Simulation summary

When rock-salt SrTe (space group Fm-3m) is calculated with HSE06, the calculated band gap is 2.44 eV. Experimentally, SrTe (Fm-3m) has a smallest direct gap of 3.6 eV (optical spectroscopy).
We ran r2SCAN+U on monoclinic Mn2LiF7 (space group C2/c, No. 15) and found that its calculated band gap is 1.58 eV.
When rhombohedral MgKAsO4 (space group R-3, No. 148) is calculated with HSE06, the calculated band gap is 5.80 eV.
We ran HSE06 on Pb2Ti3O8 (space group C2/m) and found that its calculated band gap is 2.81 eV.
We ran G0W0 with spin-orbit coupling on orthorhombic GaNaK2P2 (space group Ibam, No. 72) and found that its calculated band gap is 2.47 eV.
When monoclinic GaCdCuS3 (space group Cm, No. 8) is calculated with HSE06, the calculated band gap is 1.42 eV.
When tetragonal Hg2CuBS4 (space group I-4, No. 82) is calculated with DD-r2SCANH with spin-orbit coupling, the calculated band gap is 1.05 eV.
We ran HSE06 with spin-orbit coupling on rocksalt BaO and found that its calculated band gap is 3.28 eV. Experiment gives it a band gap of 4.2 eV (single crystal).